Computed values

CoNb2S4 (space group Pnnm) by HSE => calculated band gap 0.21 eV
SnS (space group P3m1) by HSE => calculated band gap 0.67 eV; vs expt.: SnS (orthorhombic (GeS-type, Pnma)): band gap = 1.16 eV (single crystal, 20 K, x-polarised optical absorption)
Y2Rh5SnB2 (space group P4/mbm) by r²SCAN => calculated band gap 0.00 eV
CaAl2SiO6 (space group C2/c) by HSE => calculated band gap 6.14 eV
Rb2NaHgF6 (space group I4/m) by r²SCAN => calculated band gap 0.25 eV
NiFe2Br6Cl2 (space group P-3) by HSE => calculated band gap 2.62 eV
Sc2SnTe (space group I41/amd) by HSE => calculated band gap 0.00 eV
MgMnCr4Se8 (space group F-43m) by HSE => calculated band gap 1.28 eV
MnCoRh2 (space group P4/mmm) by r²SCAN => calculated band gap 0.00 eV
KSnH3 (space group P21/m) by HSE => calculated band gap 2.61 eV
bismuth tungstate (Bi2WO6) (space group Pca21) by GW (G0W0@r2SCAN) => calculated band gap 3.73 eV
CsFeBP3O11 (space group Pnma) by HSE => calculated band gap 4.15 eV
Ba2Cu3AlGe4 (space group P-4m2) by r²SCAN => calculated band gap 0.00 eV
PtCu4Au4 (space group I4/mmm) by HSE => calculated band gap 0.00 eV
C8H4N8 (space group P21) by HSE => calculated band gap 3.91 eV
CsRuRhP2 (space group I-4m2) by r²SCAN => calculated band gap 0.00 eV
Li4BiMnO6 (space group C2) by HSE => calculated band gap 2.17 eV
Sr2Ag3Ge (space group Pmm2) by r²SCAN => calculated band gap 0.00 eV
Al4Si2O8(OH)F3 (space group Pc) by HSE => calculated band gap 7.86 eV
CaGe3Se4 (space group Pm) by HSE => calculated band gap 0.98 eV
Rb2Li2TiSe4 (space group P42/mcm) by HSE => calculated band gap 2.70 eV
Tl2MnBr5 (space group P4/mmm) by HSE => calculated band gap 0.00 eV
C12H20CuN10O6 (space group P-1) by r2SCAN+rVV10 => calculated band gap 2.00 eV
C8H8Cl4N4Zn (space group Cmcm) by HSE => calculated band gap 4.00 eV